Calculated properties

[DFT-PBE] orthorhombic cobalt ditelluride: formation energy = -0.17 eV/atom; vs observed: formation enthalpy = -19.5 kcal/mol (measured at 603-723 K, corrected to 298 K with estimated heat capacity change, emf cell)
[r²SCAN+U] tetragonal Mn2VO6 [P-42_1m]: density = 5.00 g/cc, signed distance to the hull of all other phases (positive above) = 25 meV per atom
[DFT-r2SCAN] tetragonal Mg2SnS4 [I-42m]: V/N = 25.6 Å3/atom
[DFT-r2SCAN] tetragonal TaW4Sb4 [I4/m]: magnetization M = 0.00 Bohr magnetons per atom
[r²SCAN0] perovskite cesium cadmium fluoride: calculated electronic band gap = 6.72 eV
[DFT-HSE06] orthorhombic LaCrO3 (lanthanum chromium oxide) [Pnma]: V/N = 11.7 Å3/atom; vs observed: volume = 11.77 Å³/atom (diffraction)
[DFT-r2SCAN] orthorhombic TiFe2P2 [Pnma]: calculated electronic band gap = 0.12 eV
[r²SCAN+rVV10] tetragonal Cs2K2OI2 [I4/mmm]: density = 3.74 g/cc, signed distance to the hull of all other phases (positive above) = -1 meV per atom, cohesive energy (E_coh) = 2.87 eV/atom
[the learned potential PET-OMATPES, at its own relaxed structure and not DFT's] tetragonal Ba3Fe2O6 [I4/mmm]: MLIP equilibrium volume V_0 = 15.63 Å3/atom, formation energy of the structure optimised solely with a machine-learnt potential = -2.428 eV/atom, energy relative to competing phases after MLIP-only relaxation = -50 meV per atom
[r²SCAN+rVV10] tetragonal bismuth oxide iodide: V/N = 24.5 Å3/atom; vs observed: volume = 24.34 Å³/atom (295 K, diffraction)
[r²SCAN+U] alpha-TeO2 [P41212]: density = 5.86 g/cc; vs observed: density = 6 g/cm³ (paratellurite, 293 K)
[DFT-PBE] tetragonal Cr4SiB4 [P-4m2]: V/N = 8.7 Å3/atom